DFT results

crystal; space group; case; expt.; functional; remark; result
MoWGeSi3(010) surface; Amm2; 6.9 Å thick film; -; DFT (r2SCAN); -; surface formation energy 2.21 J/m^2
hexagonal-diamond Ge; P63/mmc; (11-20) surface, 8.1 Å film, hydrogen-capped; -; hybrid DFT (HSE06); -; calculated bandgap energy 1.99 eV
Ga2Al2P3As; R3m; (11-20) surface, 7.9 Å film; -; DFT (PBE); -; calculated direct band gap 1.598 eV
FeCo(010) surface; Amm2; 4.0 Å thick film; -; DFT (PBE); -; net magnetic moment μ 2.25 μB/atom
Ba2ZrTiO6; Cm; neutral Cu interstitial, 30-atom cell; undoped Ba2ZrTiO6 (alloy, Pm-3m): band gap 3.3 eV (diffuse reflectance); optB88-vdW; -; "calculated largest energy gap near the Fermi level 1.667 eV; calculated E_LUMO − E_HOMO 0.000 eV"
ZrTiO4; Pnc2; -; ZrTiO4 (alloy, Pbcn): band gap 3.65 eV (diffuse reflectance at room temperature); PBEsol0; -; "calculated largest energy gap near the Fermi level 5.492 eV; calculated E_LUMO − E_HOMO 5.492 eV"
ordered Sc0.875In0.125N; C2/m; neutral lithium interstitial (Li_i), 32 atoms per supercell; -; DFT (PBE); -; maximum host-atom displacement Δr_max 0.336 angstrom
GaInCdO4; Imma; -; -; DFT (PBE); -; "cell parameter a 6.282 angstrom; unit-cell edge length b 6.499 angstrom; c lattice constant 9.051 angstrom"
FeB-type MnB(001) surface; Pnma; 4.1 Å thick film; -; DFT (PBE); doubtful; "density of states within about 0.2 eV of the Fermi energy 0.405 states/eV per atom; electron spin polarization in an energy window around EF 38.70 %; maximum local spin moment 3.081 Bohr magnetons"
Zn4TeSe3; P-43m; In substituting for Zn, 1 in 16; -; DFT (PBE); -; substitution energy E_sub 1.24 eV
SnSi2Ge3; Cm; -; -; PET-OMat-S (machine-learned potential); -; bulk elastic modulus 59 GPa
α-quartz GeO2; P3221; neutral O interstitial, 27-atom cell, O-rich; -; r2SCAN+D3(BJ)-ATM; -; ΔEf 2.02 eV